rev-vdW-DF2 predicts that N2O (Pnma) has a calculated electronic band gap of 5.89 eV.
r2SCAN predicts that the (012) Ca2ZnAsN surface (P2_1/m) has a surface energy of 0.74 J/m².
r²SCAN+rVV10 gives the (0001) 2H-InSe surface (P6_3/mmc) an ionization potential (IP) of 5.94 eV.
HSE06 with spin-orbit coupling gives HfTeSe (P2_1/m) an offset of the lowest direct bandgap above the fundamental bandgap (HSE06 hybrid functional with spin–orbit interaction) of 0.27 eV and a SOC-induced band gap narrowing (HSE06) of 0.20 eV.
r2SCAN gives Cs4Au7Sn2 (R-3m) a magnetization M of 0.00 μB per atom.
r²SCAN+rVV10 gives the (111) surface of SrV2O5 (Pmmn) a surface energy of 1.02 J/m².
HSE06 predicts that Ba6YCr(BO3)6 (R-3) has a calculated electronic band gap of 5.35 eV.
r2SCAN gives the (11-20) SrZnOS surface (P6_3mc) a surface energy of 0.71 J/m².
r2SCAN predicts that the (131) Sc6As5S surface (C2/m) has an E_vac − EF of 3.83 eV.
PBEsol predicts that rock-salt ZrC (Fm-3m) has a volume of 12.7 Å³ per atom. Experiment gives it a volume of 12.98 Å³/atom (298 K, diffraction).
HSEsol gives double perovskite Ba2MgTeO6 a calculated lowest direct bandgap of 4.29 eV, a mass density of 6.66 g/cc and a formation energy with respect to competing phases of -82 meV atom⁻¹.
r2SCAN predicts that a neutral Zn vacancy in orthorhombic ZnSiN2 (Pna21) has a change in net spin moment caused by a single vacancy of 2 μ_B.
r²SCAN+U gives ZnGa8V7O24 (P-3m1) a G of 76 GPa and a Young's modulus (Y) of 204 GPa.
r²SCAN+rVV10 predicts that HgZn2Se3 (Cc) has a mass density of 6.44 g/cc, a formation energy with respect to competing phases of 15 meV atom⁻¹ and a cohesive energy Ec of 2.64 eV atom⁻¹.
r²SCAN+rVV10 gives Li2TcI6 (R-3) a magnetization M of 0.00 μB per atom.
r2SCAN predicts that the (041) Y2Ni2In surface (Cmmm) (nonmagnetic calculation) has an E_vac − EF of 3.56 eV.